When Sr₂Al₂TiGeO₆(BO₃)₂ (space group P3̄, No. 147) (temperature: 300) is calculated with Boltzmann equation in PET-MAD, on a structure that the potential relaxed and DFT didn't, the mean lattice thermal conductivity at 300 K by the Boltzmann equation in a learned potential is 4.32 W/(m K), the lattice thermal conductivity in its best direction at 300 K by the Boltzmann equation in a learned potential is 5.58 W/(m K), the lattice thermal conductivity in its worst direction at 300 K by the Boltzmann equation in a learned potential is 1.80 W/(m K), the ratio of the best direction's lattice thermal conductivity to the worst's at 300 K by the Boltzmann equation in a learned potential is 3.09, the mean lattice thermal conductivity with one isotope of each element at 300 K by the Boltzmann equation in a learned potential is 4.37 W/(m K) and the mean width of the phonons, as a share of their frequency, at 300 K by the Boltzmann equation in a learned potential is 2.11 %.
When alpha-alane is calculated with r²SCAN, the energy of formation is -0.07 eV per atom. Experimentally, it has a formation enthalpy of -11.42 kJ/mol (α, 298 K).
When Cs₂Ge₂Te₅ (space group P2₁3, No. 198) is calculated with r²SCAN+rVV10, the bulk modulus is 11 GPa.
We ran r²SCAN on the iron cobalt boride Fe₅CoB₂ (space group Pmmn, No. 59) and found that its net moment is 1.75 μB per atom.
We ran Boltzmann equation in r²SCAN+rVV10, with S's mass set to 79 on sulvanite Cu3VS4 (space group P-43m) (temperature: 300, grain: 50, mass of: S, mass: 79.0) and found that its mean lattice thermal conductivity at 300 K by the Boltzmann equation in r2SCAN, with one element's mass changed is 8.23 W/(m K), its lattice thermal conductivity in its best direction at 300 K by the Boltzmann equation in r2SCAN, with one element's mass changed is 8.23 W/(m K), its lattice thermal conductivity in its worst direction at 300 K by the Boltzmann equation in r2SCAN, with one element's mass changed is 8.23 W/(m K), its ratio of the best direction's lattice thermal conductivity to the worst's at 300 K by the Boltzmann equation in r2SCAN, with one element's mass changed is 1.00, its mean lattice thermal conductivity with one isotope of each element at 300 K by the Boltzmann equation in r2SCAN, with one element's mass changed is 8.31 W/(m K) and its mean width of the phonons, as a share of their frequency, at 300 K by the Boltzmann equation in r2SCAN, with one element's mass changed is 1.37 %.
We ran r²SCAN+rVV10 on Cu₂SiTe₃ (space group Cmc2₁, No. 36) and found that its bulk modulus is 61 GPa.
When the potassium vanadium molybdenum oxide KVMoO₆ (space group Cc, No. 9) is calculated with r²SCAN, the energy of formation is -2.34 eV per atom.
When the barium scandium iridium oxide Ba₃Sc₂IrO₉ (space group P3̄m1, No. 164) is calculated with HSE, the calculated band gap is 1.89 eV.
When Cs₄Zn₂PbSn intermetallic (space group Pmmn, No. 59) (temperature: 300) is calculated with r²SCAN, the lattice thermal conductivity in its best direction at 300 K by the Boltzmann equation in r2SCAN is 0.45 W/(m K), the mean lattice thermal conductivity with one isotope of each element at 300 K by the Boltzmann equation in r2SCAN is 0.40 W/(m K), the share of the heat-carrying phonons' scattering that is by four-phonon collisions at 300 K by the Boltzmann equation in r2SCAN is 17.0 %, the free path beyond which half of the heat is carried at 300 K by the Boltzmann equation in r2SCAN is 6.9 nm, the lattice thermal conductivity along a at 300 K by the Boltzmann equation in r2SCAN is 0.41 W/(m K) and the lattice thermal conductivity along b at 300 K by the Boltzmann equation in r2SCAN is 0.45 W/(m K).
When cubic KTO (temperature: 300) is calculated with Boltzmann equation in r²SCAN, the mean lattice thermal conductivity at 300 K by the Boltzmann equation in r2SCAN is 9.43 W/(m K), the lattice thermal conductivity in r2SCAN at 300 K in the worst direction is 9.40 W/(m K), the ratio of the best direction's lattice thermal conductivity to the worst's at 300 K by the Boltzmann equation in r2SCAN is 1.00, the mean width of the phonons, as a share of their frequency, at 300 K by the Boltzmann equation in r2SCAN is 2.75 % and the share of the lattice thermal conductivity that is tunnelling between modes at 300 K by the Boltzmann equation in r2SCAN is 6.93 %. As measured, it has a thermal conductivity of 13.4 W/(m K) (300 K, 3-omega).
When the sodium iron palladium oxide NaFePdO₄ (space group P2/m, No. 10) is calculated with r²SCAN+U, the shear modulus is 49 GPa and the Young's modulus is 122 GPa.
When Gd₃Co₈ intermetallic (space group Im3̄m, No. 229) is calculated with a learned potential, quasi-harmonic to first order, on a structure that the potential relaxed and DFT didn't, the thermal expansion along c at 300 K by a learned potential is 10.9 10⁻⁶/K.
We ran r²SCAN on AgGaGeSiP₄ (space group I4̄, No. 82) (temperature: 300, grain: 50) and found that its lattice thermal conductivity along c at 300 K by the Boltzmann equation in r2SCAN is 16.26 W/(m K) and its share of the lattice thermal conductivity in r2SCAN at 300 K that is left in grains of 50 nm is 25 %.
We ran r²SCAN+U on copper metaborate CuB₂O₄ and found that its density is 4.00 g/cm³ and its energy above competing phases is -53 meV/atom. In experiments on it, the density is 3.859 g/cm³ (tetragonal).
We ran r²SCAN on scandium monogermanide (ScGe) (space group Cmcm, No. 63) (spin-orbit: if heavy) and found that its phonon-limited resistivity at 300 K along the best direction is 10.93 μΩ cm, its ratio of the highest to the lowest resistivity by direction is 5.73, its phonon-limited resistivity at 77 K by Ziman's formula in r2SCAN, with any correction for spin-orbit coupling is 2.67 μΩ cm, its rise of the phonon-limited resistivity with temperature at 300 K in r2SCAN, with any correction for spin-orbit coupling is 0.377 % per K, its Drude lifetime of the electrons at 300 K in r2SCAN, with any correction for spin-orbit coupling is 14.2 fs and its plasma energy in r2SCAN, with any correction for spin-orbit coupling is 3.98 eV.
We ran HSE on the calcium copper zinc phosphide Ca₂CuZn₂P₃ (space group P6₃/mmc, No. 194) and found that its calculated least direct gap is 1.28 eV.
We ran r²SCAN on the (100) facet of rutile-type ruthenium(IV) oxide and found that its surface energy is 1.73 J/m².
We ran r²SCAN+U on Cu3HfTa3O11 (space group C2/c) and found that its density is 8.43 g/cm³ and its energy above competing phases is 43 meV/atom.
When Ge₃OF₄ (space group P2₁3, No. 198) is calculated with r²SCAN+rVV10 with the gap of HSE06, with independent particles, the film's extinction coefficient k at 193 nm is 1.19 and the film's refractive index n at 193 nm is 2.03.
We ran HSE on Zn₅SeS₄ (space group I4̄, No. 82) (temperature: 300) and found that its lattice thermal conductivity along c at 300 K by the Boltzmann equation in HSE06 is 21.58 W/(m K).
We ran Boltzmann equation in r²SCAN, with S's mass set to 79 on the cerium tantalum sulfide CeTa₃S₆ (space group P6₃22, No. 182) (temperature: 300, mass of: S, mass: 79.0) (remark: without scattering by spins) and found that its mean lattice thermal conductivity at 300 K by the Boltzmann equation in r2SCAN, with one element's mass changed is 6.85 W/(m K), its lattice thermal conductivity in its best direction at 300 K by the Boltzmann equation in r2SCAN, with one element's mass changed is 8.71 W/(m K), its lattice thermal conductivity in its worst direction at 300 K by the Boltzmann equation in r2SCAN, with one element's mass changed is 3.13 W/(m K), its ratio of the best direction's lattice thermal conductivity to the worst's at 300 K by the Boltzmann equation in r2SCAN, with one element's mass changed is 2.79, its mean lattice thermal conductivity with one isotope of each element at 300 K by the Boltzmann equation in r2SCAN, with one element's mass changed is 6.93 W/(m K) and its lattice thermal conductivity along a at 300 K by the Boltzmann equation in r2SCAN, with one element's mass changed is 8.71 W/(m K).
We ran DD-RSH-CAM with spin-orbit coupling on magnesium telluromolybdate (MgMoTeO₆) (space group P2₁2₁2, No. 18) and found that its calculated excess of the least direct gap over the band gap by DD-RSH-CAM is 0.12 eV.
We ran r²SCAN+rVV10 on Ba₂Sr₃P₃H (space group Cm, No. 8) and found that its density is 4.04 g/cm³ and its cohesive energy is 3.78 eV/atom.
When CuHgZnGaTe4 (space group I-4) (temperature: 900, bands: hse06, carriers: holes, doping: 19) is calculated with AMSET without the carriers' screening of phonons (r²SCAN's bands fitted to HSE06's, with spin-orbit coupling), the mobility of holes at 900 K by AMSET is 32 cm²/(V s), the mobility of holes at 900 K by AMSET along the second-best axis is 32 cm²/(V s), the share of polar phonons in the pure crystal's scattering of holes at 900 K is 93 %, the rate at which polar phonons scatter holes in the pure crystal at 900 K is 101.9 per ps, the mobility with 10¹⁹ holes per cm³ at 900 K by AMSET is 29 cm²/(V s) and the conductivity with 10¹⁹ holes per cm³ at 900 K by AMSET is 46 S/cm.